DFT results

We ran DFT (PBEsol) on Si₂N₂O (space group No. 36) (-2% biaxial strain parallel to (010)) and found that its volume is 11.6 Å³/atom. Measurements on unstrained Si2N2O (Cmc21) find a volume of 11.81 Å³/atom (diffraction).

We ran DFT (PBEsol) on HfNb₃O₈ (space group No. 65) and found that its volume is 11.9 Å³/atom.

We ran PET-OMat-S (machine-learned potential) on delafossite CuAlO₂ (space group No. 166) (+1.6% (0001) biaxial strain, out-of-plane dimension fixed) and found that its energy relative to the unstrained cell is 5.380 meV/atom and its mean in-plane stress, positive in tension is 5.074 GPa.

We ran r2SCAN meta-GGA on Hf₂Zr₃VN₆ (space group No. 5) and found that its shortest distance from Hf to its first shell of neighbours is 2.203 Å and its longest distance from Hf to its first shell of neighbours is 2.246 Å.

We ran r2SCAN meta-GGA on HfZr₂N₃ (space group No. 139) (lattice fixed to that of HfTi₂N₃) and found that its density of states within about 0.2 eV of the Fermi level is 0.263 states/eV per atom.

When 4H-ZnS (space group P63mc) (-0.8% biaxial strain in the (10-10) plane) is calculated with rSCAN, the calculated band gap is 2.85 eV. When unstrained ZnS (4H, P63mc) is measured, the band gap is 3.85 eV.

We ran DFT (PBE) on Ti (space group Im-3m) and found that its volume is 17.3 Å³/atom. Measurements on it find a volume of 17.68 Å³/atom (298 K, diffraction).

We ran SCAN on TaWS₄ (space group No. 187) (remark: doubtful: it includes the strain energy of another functional's geometry) and found that its energy of formation is -1.01 eV/atom.

When TaMoSTe₃ (space group No. 156) is calculated with rVV10, the volume is 25.3 Å³/atom.

When Sc₂ZrSiO₇ (space group No. 36) is calculated with SevenNet-0+D3(BJ) (machine-learned potential), the lowest optical phonon at the zone centre (negative if imaginary) is -57.52 cm⁻¹.

We ran DFT (PBE) on ordered Sn₀.₅Ge₀.₅Si₂N₄ (space group No. 6) (+2.4% biaxial strain parallel to (001)) (remark: doubtful) and found that its energy relative to the unstrained cell is 13.10 meV/atom.

We ran PET-MAD-S 1.6 (machine-learned potential) on TaVS₅ (space group No. 107) and found that its lowest optical phonon at the zone centre (negative if imaginary) is -88.55 cm⁻¹.

When ordered Sr₀.₅Ca₀.₅O (space group No. 123) is calculated with rigid-ion Morse (force field), the volume is 15.3 Å³/atom.

When Sr2ZrSnO6 (space group I4/m) is calculated with DFT (PBE), the lowest optical phonon at the zone centre (negative if imaginary) is -82.68 cm⁻¹.

We ran DFT (PBE) on a 2D form of MoS₂ (uniaxially strained by +0.5% along a shortest lattice vector) and found that its mean electron mass is 0.44 m_e.

When CdPTe3 (space group C2/m) is calculated with PBEsol+D3(BJ) (remark: doubtful: the gap is so narrow that the bands may be inverted), the mean electron mass is 0.32 m_e.

We ran DFT (PBEsol) on BaPdNiAs₂ (space group No. 119) and found that its density of states within about 0.2 eV of the Fermi level is 0.701 states/eV per atom.

When W2VCrN4 (space group Pmm2) (-1% uniaxial strain along [100]) is calculated with MACE-MPA-0 (machine-learned potential), the energy relative to the unstrained cell is 1.308 meV/atom and the uniaxial stress, positive in tension is -4.544 GPa.

When B2AsPO8 (space group I-4) is calculated with LDA+U, the calculated smallest direct gap is 4.775 eV.

When SnGeSi (space group No. 44) (+1% uniaxial strain parallel to [100]) is calculated with r2SCAN meta-GGA, the energy relative to the unstrained cell is 0.816 meV/atom and the uniaxial stress, positive in tension is 1.092 GPa.

We ran MACE-MPA-0 (machine-learned potential) on Co2HfSi2 (space group I4/mmm) (+0.8% biaxial strain in the (001) plane) and found that its volume is 13.6 Å³/atom.

We ran DFT (PBE) on KSr₂Ni₈Sn₃ (space group No. 58) and found that its energy of formation is -0.14 eV/atom.

When CeYCo₆B₄ (space group No. 191) (+3% biaxial strain parallel to (0001)) is calculated with DFT (PBEsol), the calculated band gap is 0.00 eV.

When anti-Ruddlesden-Popper Ca₄Sb₂O is calculated with r²SCAN+rVV10, the lowest optical phonon at the zone centre (negative if imaginary) is 84.17 cm⁻¹.